{"compound": "Fe2VSn", "space_group": "#225", "method": "DFT (r2SCAN)", "formation energy [eV per atom]": 0.04}
{"compound": "Pd3Pb", "space_group": "Pm-3m", "expt.": "formation enthalpy -118.4 kJ/mol, or -0.3068 eV/atom (high-temperature direct synthesis calorimetry)", "method": "OFR2", "formation energy [eV per atom]": -0.30}